Computed values

Q: What does PBEsol+SOC give for SrHfSb [I4/mmm]?
A: The density of states within about 0.2 eV of the Fermi level is 0.928 states/eV per atom.

Task: estimate the SCAN result for Co3PtSi8 [Pm-3m] (remark: doubtful: it includes the strain energy of another functional's geometry).
Answer: formation energy -0.47 eV per atom

Task: estimate the hybrid DFT (HSE06) result for Ba2TaO4 [I4/mmm] (at 2 GPa) (remark: without LO-TO splitting).
Answer: highest zone-center phonon 558 cm⁻¹

Q: What does DFT-PBEsol give for ordered Hf0.5Zr0.5O2 [I-4m2] (at 5 GPa) (remark: without LO-TO splitting)?
A: The highest zone-center phonon is 664 cm⁻¹.

Task: estimate the hybrid DFT (HSE06) result for Sn8PbGe [P4/m].
Answer: highest zone-centre vibration of the computed cell 107.0 cm⁻¹

Task: estimate the DFT (r2SCAN) result for ordered Ba0.5Sr2.5SiO5 [Fmm2].
Answer: static dielectric constant 23.5

Q: What does DFT (r2SCAN) give for Na2TlGaSe6 [Cm]?
A: The volume is 27.3 Å³ per atom.

Task: estimate the optB88-vdW result for InGa3Al2P2As4 [P1] (remark: doubtful: it includes the strain energy of another functional's geometry).
Answer: formation energy -0.41 eV per atom

As measured, LaScO3 (Pnma) has a band gap of 6.0 eV (onset of optical conductivity).
Q: What does DFT (r2SCAN) give for LaScO3 [R-3]?
A: The calculated smallest direct gap is 4.662 eV.

In the lab, MgO2 (Pa-3) shows an optical gap of 4.41 eV (nanostructure, UV-Vis absorption).
Q: What does DD-r2SCANH give for pyrite-type MgO2?
A: The calculated smallest direct gap is 8.536 eV.

Q: What does PET-OMAD-S (machine-learned potential) give for CuAl2Se4 [P-42m]?
A: The formation energy is -0.60 eV per atom.

Task: estimate the PET-OMAD-S (machine-learned potential) result for Hf3CN2 [P-3m1] (remark: without LO-TO splitting).
Answer: highest zone-center phonon 629 cm⁻¹